Calculated properties

With HSEsol, we obtain for rhombohedral Mg2Pd3In (No. 166) a density of states within about 0.2 eV of the Fermi energy of 0.298 states/eV per atom. With PBEsol, we obtain for trigonal ordered Ba0.5Ca0.5CuZn (No. 164) (remark: without LO-TO splitting) a top zone-centre optical mode of 196 1/cm. Calculations on orthorhombic TaMoRhPt (No. 47) with PBEsol yield a wavenumber of the lowest-lying optical phonon at the Brillouin zone centre (negative if imaginary) of 122.2 1/cm. Calculations on tetragonal Nb3Rh (No. 123) with vdW-DF3-opt1 yield a mean atomic volume of 16.5 Å^3/atom. When Nb3Rh (Pm-3n) is measured, the volume is 16.73 Å³/atom (diffraction). With r2SCAN, we obtain for tetragonal RbSrH2F (No. 123) (with the lattice vectors of RbCaH2F) (remark: without LO-TO splitting) a top zone-centre optical mode of 1432 1/cm. Calculations on orthorhombic V5Al (No. 65) with TM yield a density of states within about 0.2 eV of the Fermi energy of 0.959 states/eV per atom. Calculations on cubic NiIr7 (No. 225) with r2SCAN+rVV10 yield a mean atomic volume of 13.8 Å^3/atom. Calculations on tetragonal ordered Mg0.5Cd0.25Zn0.25O (No. 99) with PBEsol yield an elastic Debye temperature θ_D of 526.8 K.